Relaxed structures from a DFT study of Zr on Si's site in SiO2 (P3221)

They can include metastable forms and reference structures, such as a clean host or a free molecule. Learned potentials proposed many of the starting structures, and made any amorphous part.

A periodic cell (O48Si23Zr, charge -3, atomic moments summing to 0.6 μB), relaxed in r2SCAN with forces of up to 0.10 eV/Å left:
72
Lattice="-4.9196 -8.521 0 -9.8392 0 0 0 0 -10.8317" pbc="T T T"
Si -13.398 -6.257 -10.821
Si -8.5 -6.309 -10.797
O -9.367 -1.931 -10.278
O -11.946 -5.949 -10.206
O -4.568 -1.839 -10.197
O -7.058 -5.999 -10.142
O -7.016 -2.901 -9.965
O -9.525 -6.816 -9.681
O -4.604 -6.675 -9.661
O -2.075 -2.484 -9.705
Si -11.013 -6.638 -9.027
Si -6.028 -6.391 -8.951
Si -8.314 -2.385 -8.985
Si -3.515 -2.23 -9.04
O -11.611 -8.033 -8.627
O -9.111 -3.822 -8.544
O -3.969 -3.595 -8.311
O -6.557 -7.729 -8.248
O -3.47 -1.024 -7.983
O -5.932 -5.211 -7.855
O -10.895 -5.561 -7.82
Si -10.019 -4.298 -7.296
Zr -8.056 -0.394 -7.301
Si -7.555 -8.424 -7.176
Si -4.981 -4.102 -7.15
O -9.887 -1.108 -6.997
O -13.548 -6.95 -6.802
O -8.576 -7.268 -6.675
O -11.021 -3.24 -6.625
O -5.875 -2.899 -6.602
O -9.058 -4.811 -6.059
O -4.175 -4.628 -5.85
O -2.036 -0.529 -5.833
Si -10.777 -1.825 -5.744
O -6.652 -0.515 -5.737
Si -8.579 -6.216 -5.454
Si -3.63 -6.12 -5.481
Si -6.038 -1.909 -5.317
O -7.102 -6.059 -4.806
O -12.012 -6.012 -4.777
O -9.473 -1.767 -4.695
O -4.562 -1.77 -4.663
O -1.954 -2.476 -4.427
O -9.546 -6.748 -4.268
O -4.588 -6.736 -4.303
O -7 -2.645 -4.207
Si -6.035 -6.482 -3.67
Si -3.354 -2.284 -3.722
Si -11.018 -6.542 -3.641
Si -8.469 -2.325 -3.608
O -3.817 -3.7 -3.034
O -11.494 -7.9 -2.914
O -6.483 -7.815 -2.9
O -8.99 -3.709 -2.945
O -5.917 -5.286 -2.588
O -10.928 -5.43 -2.466
O -3.309 -1.201 -2.484
O -8.374 -1.216 -2.415
Si -4.88 -4.226 -1.952
Si -9.97 -4.31 -1.821
Si -7.479 -0.057 -1.758
Si -2.459 -0.037 -1.788
O -5.744 -3.001 -1.392
O -10.915 -3.173 -1.186
O -8.352 -7.467 -1.097
O -13.343 -7.448 -1.09
O -9.041 -4.979 -0.688
O -4.089 -4.921 -0.722
O -6.523 -0.671 -0.618
O -1.493 -0.643 -0.645
Si -6 -2.104 -0.069
Si -10.84 -2.055 -0.005

A periodic cell (O108Si53Zr, charge -3, atomic moments summing to 0.4 μB), relaxed in r2SCAN with forces of up to 0.13 eV/Å left:
162
Lattice="7.3794 -4.2605 -10.8317 0 8.521 -10.8317 7.3794 4.2605 10.8317" pbc="T T T"
O 8.639 5.443 -17.502
O 5.787 3.628 -16.93
Si 6.33 2.258 -16.277
O 7.805 2.453 -15.663
O 7.74 6.066 -15.06
Si 8.777 1.99 -14.458
Si 11.129 6.274 -14.512
Si 6.289 6.295 -14.415
O 8.193 0.628 -13.811
O 10.635 4.924 -13.783
O 5.805 4.937 -13.713
O 11.182 7.437 -13.372
O 8.784 3.123 -13.299
O 6.333 7.493 -13.332
Si 7.279 0.034 -12.617
Si 9.703 4.275 -12.647
Si 4.766 4.429 -12.56
O 6.335 1.187 -11.998
O 8.757 5.395 -11.977
O 3.872 5.578 -11.968
O 8.221 -0.561 -11.466
O 10.645 3.65 -11.487
O 13.043 7.84 -11.536
O 5.675 3.669 -11.437
O 3.229 7.895 -11.449
O 8.134 7.874 -11.404
Si 6.227 2.302 -10.828
Si 8.699 6.494 -10.792
Si 3.764 6.625 -10.509
O 5.457 6.5 -10.376
O 7.684 2.536 -10.168
O 10.189 6.768 -10.219
O 2.611 5.54 -9.912
O 7.725 -2.426 -9.722
O 5.23 1.758 -9.672
O 10.144 1.774 -9.708
O 12.616 5.982 -9.708
O 7.821 5.944 -9.558
Si 1.232 5.971 -9.208
Si 6.292 -2.229 -9.047
Si 3.782 2.022 -9.015
Si 8.702 2.005 -9.031
Si 6.289 6.205 -9.046
Si 11.181 6.264 -9.046
O 3.703 7.477 -9.041
O 8.168 0.64 -8.378
O 10.656 4.89 -8.384
O 13.118 9.17 -8.424
O 5.76 4.857 -8.316
O 8.266 9.108 -8.341
O 1.126 7.033 -8.037
O 6.308 -1.117 -7.871
O 8.811 3.115 -7.854
O 6.392 7.341 -7.891
O 11.283 7.386 -7.891
O 3.868 3.109 -7.827
Zr 2.636 8.406 -7.657
Si 7.249 0.01 -7.204
Si 4.782 4.277 -7.178
Si 9.727 4.273 -7.217
Si 7.284 8.482 -7.212
Si 12.23 8.526 -7.244
O 6.29 1.166 -6.597
O 11.314 1.24 -6.572
O 8.796 5.415 -6.572
O 13.691 5.354 -6.57
O 6.373 9.628 -6.564
O 11.274 9.642 -6.569
O 3.824 5.385 -6.525
O 3.313 -0.63 -6.067
O 0.831 3.632 -6.112
O 8.146 -0.555 -5.999
O 5.714 3.642 -6.007
O 10.65 3.694 -6.024
O 8.195 7.875 -6.01
O 3.506 7.968 -5.815
Si 8.677 -2.032 -5.505
Si 3.802 -2.02 -5.404
Si 6.241 2.249 -5.402
Si 1.346 2.275 -5.415
Si 11.196 2.312 -5.394
Si 8.78 6.514 -5.388
Si 3.884 6.519 -5.346
O 10.148 -1.762 -4.847
O 2.798 2.507 -4.754
O 7.709 2.458 -4.764
O 5.412 6.499 -4.802
O 10.262 6.774 -4.807
O 5.246 -1.788 -4.747
O 12.629 2.59 -4.714
O 5.238 10.292 -4.256
O 10.119 10.282 -4.286
O 5.252 1.736 -4.234
O 10.183 1.781 -4.244
O 2.892 5.979 -4.156
O 7.875 5.955 -4.167
O 12.715 6.099 -4.228
Si 3.796 1.988 -3.583
Si 8.732 2.038 -3.585
Si 13.64 2.043 -3.58
Si 6.374 6.123 -3.588
Si 11.257 6.37 -3.587
Si 8.675 10.563 -3.615
O 3.275 0.612 -2.952
O 13.105 0.65 -2.975
O 8.132 9.184 -2.968
O 5.875 4.763 -2.89
O 10.736 5.004 -2.895
O 8.24 0.724 -2.805
O 8.822 3.25 -2.524
O 6.346 7.301 -2.488
O 11.259 7.531 -2.478
O 8.743 11.703 -2.487
O 3.889 3.128 -2.443
O 13.711 3.141 -2.403
Si 2.34 -0.002 -1.761
Si 12.138 0.005 -1.849
Si 4.841 4.232 -1.759
Si 9.748 4.347 -1.801
Si 7.194 8.507 -1.842
Si 7.233 0.047 -1.726
O 6.114 9.566 -1.277
O 1.404 1.199 -1.198
O 11.239 1.163 -1.171
O 3.925 5.438 -1.195
O 6.277 1.152 -1.059
O 8.781 5.447 -1.131
O 8.113 7.916 -0.652
O 5.737 3.652 -0.561
O 10.641 3.658 -0.642
Si 6.183 10.692 -0.109
Si 1.43 2.31 -0.006
Si 11.179 2.279 -0.001
Si 3.798 6.531 -0.013
Si 8.682 6.575 0.029
Si 6.189 2.261 0.133
O 7.684 10.793 0.386
O 2.896 2.62 0.537
O 12.633 2.527 0.634
O 7.709 2.474 0.68
O 5.233 6.788 0.676
O 10.147 6.776 0.664
O 10.182 1.769 1.163
O 7.688 6.059 1.195
O 5.229 1.848 1.32
Si 8.724 1.98 1.826
Si 6.219 6.238 1.841
Si 3.642 1.935 1.947
O 7.967 8.846 2.232
O 5.745 4.826 2.421
O 10.636 4.89 2.448
O 3.65 3.355 2.871
O 8.804 3.099 2.993
O 6.198 7.259 3.101
Si 4.728 4.271 3.561
Si 9.733 4.251 3.624
Si 7.192 8.446 3.578
O 8.796 5.378 4.29
O 5.657 3.598 4.713
Si 6.219 2.251 5.385
O 7.669 2.54 6.047
O 7.705 6.068 6.58

A periodic cell (O108Si53Zr, charge -3, atomic moments summing to 0.5 μB), relaxed in r2SCAN with forces of up to 0.15 eV/Å left:
162
Lattice="7.3794 -4.2605 -10.8317 0 8.521 -10.8317 7.3794 4.2605 10.8317" pbc="T T T"
O 7.314 3.211 -17.715
Si 6.398 2.439 -16.526
O 7.662 2.472 -15.433
O 7.749 6.195 -15.089
Si 6.272 6.298 -14.487
Si 11.117 6.322 -14.466
Si 8.707 1.928 -14.389
O 5.911 4.875 -13.834
O 10.58 4.95 -13.812
O 8.209 0.542 -13.704
O 11.236 7.406 -13.26
O 6.252 7.455 -13.34
O 8.852 3.033 -13.196
Si 4.9 4.25 -12.74
Si 7.196 -0.035 -12.605
Si 9.719 4.258 -12.64
O 3.982 5.446 -12.198
O 6.261 1.12 -11.974
O 8.735 5.359 -11.981
O 5.758 3.652 -11.498
O 10.713 3.703 -11.48
O 3.254 7.818 -11.488
O 8.112 7.869 -11.49
O 13.163 7.88 -11.489
O 8.065 -0.673 -11.405
Si 3.766 6.397 -10.899
Si 8.685 -2.012 -10.752
Si 6.242 2.267 -10.84
Si 8.673 6.501 -10.845
O 7.716 2.474 -10.219
O 5.209 6.675 -10.199
O 10.14 6.774 -10.245
O 2.762 5.641 -9.927
O 10.189 1.814 -9.685
O 7.69 6.009 -9.663
O 12.609 6.057 -9.697
O 7.69 -2.511 -9.573
O 5.25 1.82 -9.645
Si 11.163 6.327 -9.066
Si 3.798 2.049 -8.98
Si 8.728 2.029 -9.044
Si 1.453 6.193 -8.994
Si 6.222 6.253 -9.026
Si 6.254 -2.188 -8.907
O 3.173 9.045 -8.612
O 10.635 4.952 -8.401
O 8.218 9.172 -8.366
O 8.232 0.67 -8.341
O 5.763 4.881 -8.314
O 13.031 9.269 -8.245
O 11.162 7.495 -7.962
O 8.767 3.185 -7.92
O 6.328 7.416 -7.91
O 6.326 -1.006 -7.803
O 3.876 3.151 -7.807
Si 9.718 4.301 -7.251
Zr 1.707 8.22 -7.334
Si 7.254 0.145 -7.16
Si 4.773 4.33 -7.155
Si 7.257 8.535 -7.228
Si 12.039 8.594 -7.153
O 8.63 -2.566 -6.778
O 6.27 1.334 -6.657
O 11.047 9.793 -6.656
O 11.231 1.126 -6.648
O 13.574 5.291 -6.596
O 8.765 5.407 -6.576
O 6.327 9.676 -6.583
O 3.863 5.478 -6.548
O 10.645 3.624 -6.118
O 0.812 3.691 -6.09
O 8.173 7.896 -6.059
O 3.214 -0.536 -5.971
O 5.673 3.739 -5.941
O 8.1 -0.247 -5.838
O 3.099 7.951 -5.791
O 12.622 7.95 -5.815
Si 8.689 -1.739 -5.457
Si 11.16 2.24 -5.48
Si 3.722 -1.969 -5.409
Si 1.305 2.326 -5.431
Si 6.203 2.33 -5.384
Si 8.715 6.521 -5.403
Si 3.696 6.567 -5.346
O 5.205 -1.801 -4.801
O 10.156 -1.58 -4.764
O 2.767 2.505 -4.765
O 12.6 2.451 -4.798
O 10.163 6.741 -4.776
O 7.656 2.546 -4.722
O 5.208 6.752 -4.736
O 12.734 5.987 -4.412
O 5.209 1.736 -4.251
O 10.133 1.756 -4.328
O 7.692 6.01 -4.262
O 5.2 10.317 -4.272
O 2.794 5.869 -4.168
O 10.124 10.303 -4.228
Si 11.332 6.246 -3.748
Si 3.753 1.996 -3.593
Si 8.714 2.027 -3.617
Si 13.606 2.003 -3.624
Si 6.229 6.237 -3.622
Si 8.662 10.531 -3.591
O 13.124 0.603 -2.984
O 5.744 4.841 -2.969
O 10.753 4.89 -3.025
O 8.14 9.142 -2.964
O 3.215 0.634 -2.923
O 8.208 0.665 -2.921
O 11.368 7.362 -2.553
O 8.863 3.156 -2.472
O 3.853 3.114 -2.43
O 13.623 3.106 -2.443
O 6.317 7.325 -2.431
O 8.714 11.662 -2.445
Si 9.82 4.307 -1.857
Si 2.3 -0.025 -1.752
Si 7.214 0.024 -1.82
Si 12.217 -0.01 -1.79
Si 4.785 4.27 -1.804
Si 7.214 8.502 -1.796
O 6.315 1.192 -1.171
O 3.87 5.438 -1.175
O 8.881 5.438 -1.19
O 6.219 9.613 -1.195
O 1.381 1.112 -1.072
O 11.324 1.163 -1.126
O 10.732 3.673 -0.676
O 8.169 7.886 -0.653
O 5.726 3.677 -0.632
Si 6.231 2.29 0.018
Si 11.228 2.304 0.015
Si 8.728 6.529 -0.001
Si 3.826 6.564 -0.014
Si 6.301 10.737 -0.01
O 7.779 10.857 0.523
O 2.772 2.603 0.637
O 5.284 6.764 0.636
O 7.698 2.516 0.657
O 12.649 2.566 0.723
O 10.167 6.769 0.684
O 10.166 1.818 1.133
O 7.714 5.955 1.123
O 5.229 1.785 1.151
Si 3.728 1.918 1.79
Si 8.722 2.035 1.81
Si 6.268 6.211 1.802
O 8.071 8.994 2.285
O 5.705 4.803 2.367
O 10.677 4.917 2.503
O 3.858 3.043 2.971
O 8.796 3.162 2.967
O 6.319 7.242 3.029
Si 4.773 4.213 3.555
Si 9.705 4.31 3.643
Si 7.207 8.522 3.554
O 8.741 5.446 4.247
O 5.731 3.657 4.742
Si 6.218 2.272 5.405
O 7.67 2.511 6.068
O 7.696 6.074 6.579

A periodic cell (O48Si23Zr, charge -1, atomic moments summing to 0.6 μB), relaxed in r2SCAN with forces of up to 0.16 eV/Å left:
72
Lattice="-4.9196 -8.521 0 -9.8392 0 0 0 0 -10.8317" pbc="T T T"
Si -13.367 -6.24 -10.818
Si -6.118 -2.042 -10.796
O -11.873 -5.957 -10.284
O -6.916 -5.996 -10.244
O -9.507 -1.799 -10.24
O -4.654 -1.774 -10.157
O -9.373 -6.643 -9.688
O -7.12 -2.675 -9.708
O -2.165 -2.519 -9.716
O -4.486 -6.72 -9.597
Si -10.878 -6.522 -9.118
Si -5.974 -6.464 -9.006
Si -8.579 -2.263 -8.96
Si -3.598 -2.245 -9.035
O -11.347 -7.959 -8.662
O -9.075 -3.791 -8.519
O -6.519 -7.843 -8.373
O -4.09 -3.607 -8.33
O -10.911 -5.491 -7.866
O -3.473 -1.101 -7.907
O -5.969 -5.332 -7.849
O -9.172 -1.501 -7.594
Si -9.971 -4.311 -7.286
Zr -7.732 -0.137 -7.335
Si -7.448 -8.511 -7.23
Si -5.076 -4.165 -7.18
O -13.63 -7.042 -6.719
O -8.393 -7.388 -6.569
O -10.954 -3.24 -6.563
O -6.039 -2.999 -6.609
O -9.008 -4.885 -6.106
O -1.635 -0.658 -6.064
O -4.208 -4.655 -5.899
O -6.563 -0.584 -5.799
Si -10.904 -2.049 -5.473
Si -8.518 -6.256 -5.428
Si -3.669 -6.112 -5.428
Si -6.014 -1.998 -5.321
O -12.016 -6.009 -4.803
O -4.511 -1.857 -4.759
O -9.435 -1.795 -4.837
O -7.081 -6.004 -4.738
O -9.553 -6.758 -4.292
O -4.592 -6.691 -4.225
O -6.985 -2.593 -4.161
O -2.028 -2.5 -4.232
Si -11.013 -6.524 -3.644
Si -6.053 -6.493 -3.593
Si -8.479 -2.285 -3.628
Si -3.493 -2.305 -3.596
O -6.534 -7.899 -2.971
O -9.062 -3.654 -3.02
O -11.514 -7.89 -2.948
O -4.01 -3.678 -2.922
O -10.912 -5.413 -2.47
O -8.46 -1.142 -2.481
O -3.478 -1.15 -2.458
O -5.981 -5.378 -2.428
Si -9.968 -4.27 -1.839
Si -5.018 -4.25 -1.791
Si -7.531 -0.011 -1.796
Si -2.552 -0.001 -1.813
O -8.377 -7.35 -1.18
O -10.917 -3.139 -1.193
O -5.948 -3.088 -1.196
O -13.375 -7.378 -1.14
O -8.953 -4.854 -0.728
O -4.117 -4.875 -0.606
O -6.625 -0.659 -0.634
O -1.635 -0.627 -0.646
Si -8.392 -6.196 -0.04
Si -10.961 -2.025 -0.017

A periodic cell (O48Si23Zr, charge -3, net moment 1 μB), relaxed in HSE06 with forces of up to 0.28 eV/Å left:
72
Lattice="-4.9196 -8.521 0 -9.8392 0 0 0 0 -10.8317" pbc="T T T"
Si -13.404 -6.267 -10.821
Si -8.503 -6.317 -10.796
O -9.384 -1.929 -10.263
O -11.962 -5.951 -10.201
O -4.585 -1.842 -10.184
O -7.072 -6 -10.127
O -7.034 -2.898 -9.976
O -9.543 -6.814 -9.696
O -4.619 -6.675 -9.673
O -2.092 -2.482 -9.714
Si -11.024 -6.637 -9.03
Si -8.321 -2.383 -8.984
Si -3.522 -2.221 -9.039
Si -6.031 -6.386 -8.949
O -11.618 -8.025 -8.62
O -9.103 -3.818 -8.536
O -3.962 -3.576 -8.295
O -6.547 -7.718 -8.236
O -3.461 -1.009 -7.996
O -5.921 -5.202 -7.864
O -10.888 -5.553 -7.835
Si -10.008 -4.302 -7.298
Zr -8.066 -0.383 -7.309
Si -7.54 -8.427 -7.176
Si -4.974 -4.1 -7.148
O -9.86 -1.128 -6.987
O -13.543 -6.957 -6.787
O -8.565 -7.284 -6.666
O -11.002 -3.247 -6.618
O -5.875 -2.912 -6.594
O -9.049 -4.827 -6.07
O -4.173 -4.634 -5.856
O -6.654 -0.535 -5.757
O -2.031 -0.542 -5.84
Si -10.775 -1.83 -5.748
Si -8.583 -6.227 -5.457
Si -3.64 -6.122 -5.478
Si -6.04 -1.915 -5.318
O -7.118 -6.062 -4.794
O -12.03 -6.013 -4.763
O -9.485 -1.768 -4.687
O -4.573 -1.771 -4.648
O -1.964 -2.472 -4.436
O -9.559 -6.747 -4.278
O -4.607 -6.733 -4.311
O -7.009 -2.642 -4.215
Si -6.042 -6.471 -3.668
Si -3.354 -2.276 -3.722
Si -11.021 -6.531 -3.642
Si -8.469 -2.313 -3.612
O -3.81 -3.685 -3.022
O -11.487 -7.885 -2.908
O -6.479 -7.799 -2.887
O -8.98 -3.691 -2.935
O -5.912 -5.272 -2.598
O -10.917 -5.414 -2.48
O -3.3 -1.187 -2.493
O -8.364 -1.202 -2.427
Si -4.871 -4.225 -1.952
Si -9.958 -4.308 -1.823
Si -7.468 -0.054 -1.761
Si -2.45 -0.036 -1.786
O -5.736 -3.011 -1.382
O -10.903 -3.184 -1.174
O -13.335 -7.459 -1.081
O -8.343 -7.481 -1.082
O -9.03 -4.995 -0.703
O -4.085 -4.938 -0.735
O -1.485 -0.655 -0.656
O -6.519 -0.683 -0.63
Si -6.007 -2.112 -0.068
Si -10.845 -2.061 -0.002

A periodic cell (O48Si23Zr, charge -3, net moment 1 μB), relaxed in DD-RSH-CAM with forces of up to 0.15 eV/Å left:
72
Lattice="-4.9196 -8.521 0 -9.8392 0 0 0 0 -10.8317" pbc="T T T"
Si -8.494 -6.359 -10.782
O -12.006 -5.917 -10.188
O -9.475 -1.949 -10.214
O -7.133 -2.88 -10.069
O -4.682 -1.871 -10.11
O -7.115 -6.041 -10.048
O -2.186 -2.474 -9.791
O -9.594 -6.78 -9.74
O -4.645 -6.65 -9.722
Si -11.038 -6.579 -9.054
Si -8.344 -2.364 -9.029
Si -3.553 -2.182 -9.039
Si -6.008 -6.373 -8.941
O -11.625 -7.943 -8.627
O -9.073 -3.772 -8.502
O -6.458 -7.679 -8.168
O -3.954 -3.471 -8.202
O -3.399 -0.921 -8.095
O -10.86 -5.498 -7.887
O -5.84 -5.174 -7.909
Si -9.982 -4.288 -7.305
Zr -8.038 -0.365 -7.348
Si -7.498 -8.414 -7.197
Si -4.96 -4.088 -7.125
O -9.75 -1.167 -6.853
O -13.497 -6.964 -6.751
O -8.508 -7.3 -6.656
O -10.947 -3.252 -6.602
O -5.907 -2.985 -6.521
O -9.043 -4.873 -6.117
O -4.169 -4.662 -5.869
O -2.003 -0.6 -5.921
O -6.665 -0.6 -5.787
Si -10.749 -1.856 -5.727
Si -8.603 -6.247 -5.473
Si -3.664 -6.131 -5.462
Si -6.065 -1.948 -5.302
O -7.19 -6.078 -4.746
O -12.107 -6.027 -4.686
O -9.568 -1.831 -4.57
O -4.617 -1.8 -4.633
O -2.027 -2.472 -4.492
O -9.633 -6.747 -4.361
O -4.688 -6.718 -4.36
O -7.049 -2.618 -4.207
Si -6.075 -6.437 -3.669
Si -3.373 -2.258 -3.746
Si -11.033 -6.516 -3.643
Si -8.475 -2.297 -3.569
O -3.803 -3.629 -2.997
O -11.47 -7.836 -2.866
O -6.488 -7.718 -2.831
O -8.929 -3.647 -2.841
O -5.886 -5.213 -2.667
O -3.276 -1.134 -2.574
O -10.841 -5.393 -2.529
O -8.327 -1.155 -2.446
Si -4.852 -4.22 -1.971
Si -9.905 -4.337 -1.806
Si -7.435 -0.045 -1.758
Si -2.431 -0.046 -1.802
O -5.688 -3.043 -1.337
O -10.864 -3.279 -1.115
O -8.287 -7.554 -0.997
O -13.281 -7.487 -1.035
O -4.085 -5.002 -0.812
O -8.978 -5.078 -0.749
O -6.496 -0.719 -0.672
O -1.468 -0.749 -0.75
Si -6.036 -2.13 -0.078
Si -13.407 -6.273 -0.006
Si -10.886 -2.111 -0.019

A periodic cell (O48Si23Zr, charge -3, net moment 1 μB), relaxed in HSE06 with forces of up to 0.23 eV/Å left:
72
Lattice="-4.9196 -8.521 0 -9.8392 0 0 0 0 -10.8317" pbc="T T T"
Si -8.483 -6.331 -10.787
O -9.406 -1.937 -10.264
O -11.939 -5.911 -10.222
O -4.599 -1.86 -10.178
O -7.047 -6.029 -10.124
O -7.057 -2.893 -10.002
O -9.523 -6.801 -9.677
O -4.582 -6.673 -9.671
O -2.109 -2.495 -9.724
Si -11.011 -6.602 -9.043
Si -8.322 -2.359 -8.995
Si -3.531 -2.22 -9.035
Si -5.998 -6.4 -8.949
O -11.616 -7.989 -8.658
O -9.088 -3.796 -8.517
O -3.969 -3.555 -8.255
O -6.492 -7.743 -8.233
O -3.46 -0.98 -8.027
O -5.906 -5.216 -7.865
O -10.892 -5.531 -7.838
Si -10.012 -4.282 -7.294
Zr -8.043 -0.355 -7.34
Si -7.533 -8.417 -7.191
Si -4.987 -4.105 -7.128
O -9.811 -1.122 -6.906
O -13.529 -6.93 -6.794
O -8.538 -7.251 -6.699
O -11.015 -3.233 -6.623
O -5.933 -2.95 -6.575
O -9.066 -4.815 -6.059
O -2.029 -0.548 -5.864
O -4.187 -4.63 -5.83
O -6.668 -0.542 -5.78
Si -10.769 -1.834 -5.725
Si -8.581 -6.218 -5.469
Si -3.639 -6.118 -5.47
Si -6.064 -1.918 -5.324
O -7.119 -6.054 -4.801
O -12.033 -6.009 -4.749
O -4.585 -1.773 -4.684
O -9.529 -1.789 -4.608
O -1.99 -2.482 -4.446
O -9.561 -6.772 -4.309
O -4.612 -6.743 -4.314
O -7.017 -2.619 -4.193
Si -6.048 -6.473 -3.672
Si -3.38 -2.279 -3.741
Si -11.012 -6.549 -3.649
Si -8.474 -2.317 -3.572
O -3.831 -3.687 -3.034
O -11.484 -7.907 -2.923
O -6.5 -7.799 -2.896
O -8.951 -3.71 -2.903
O -5.921 -5.277 -2.599
O -10.884 -5.447 -2.478
O -3.33 -1.186 -2.514
O -8.369 -1.206 -2.388
Si -4.886 -4.223 -1.957
Si -9.941 -4.333 -1.809
Si -2.465 -0.051 -1.8
Si -7.46 -0.05 -1.757
O -5.744 -3.001 -1.394
O -10.907 -3.223 -1.169
O -8.344 -7.502 -1.066
O -13.313 -7.436 -1.091
O -9.007 -5.007 -0.69
O -4.099 -4.926 -0.735
O -1.494 -0.687 -0.685
O -6.503 -0.666 -0.624
Si -6.015 -2.108 -0.076
Si -13.383 -6.247 0.001
Si -10.86 -2.085 -0.014
